Calculated properties

crystal	space group	system	experiment	method	result
BiSc(BO₃)₂	R32	-	-	DFT-HSE06	mean atomic volume 12 A^3/atom
RbBeNbO4	I-4	-	-	DFT-HSE06	net spin moment 0.0 μ_B/atom
SrCaCo2N2	Pmmm	-	-	DFT-r2SCAN	mean atomic volume 16 A^3/atom
KRuO₃	Pm3̄m	double counting: following, kelvin: 600	-	PBEsol+DMFT at 600 K, paramagnetic	PM-state E_gap (DMFT) 0.0 eV; m*/m_DFT from DMFT 1.6; coefficient of the T-linear electronic heat capacity per formula unit in DMFT 14.8 mJ/(mol K²); largest long-lived local moment of the paramagnet along a single axis from dynamical mean-field theory 0.8 μB; largest single-axis instantaneous local moment from dynamical mean-field theory 1.81 μB
BaLaPS	P4/nmm	-	-	r²SCAN+rVV10	net spin moment 0.0 μ_B/atom
LaPS	Pnma	-	-	DFT-PBE	net spin moment 0.0 μ_B/atom
CsRbO	R3̄m	-	-	r²SCAN+rVV10	calculated minimum vertical gap of the isolated monolayer minus its band gap 0.49 eV; isolated-layer ionization energy IE (work function if metallic) 1.62 eV; vacuum level difference across the freestanding monolayer 0.00 eV; calculated ΔEg (free-standing 1L − bulk) -0.81 eV; isolated-layer net areal moment density m/A 0 μB per nm²
La₂Co₂O₃Se₂	I4/mmm	-	-	DFT-r2SCAN	net spin moment 0.0 μ_B/atom
Na₂LiSn	Fm3̄m	-	-	DFT-r2SCAN	mean atomic volume 25 A^3/atom
KYPt₂As₂	P6₃/mmc	-	-	DFT-r2SCAN	bulk modulus B0 66 GPa
LiPt2Se3	R-3m	-	-	DFT-HSE06	calculated band gap 1.2 eV
BaSn	P2₁2₁2₁	-	BaSn (Cmcm): volume = 38.53 Å³/atom (diffraction)	DFT-PBE	mean atomic volume 39 A^3/atom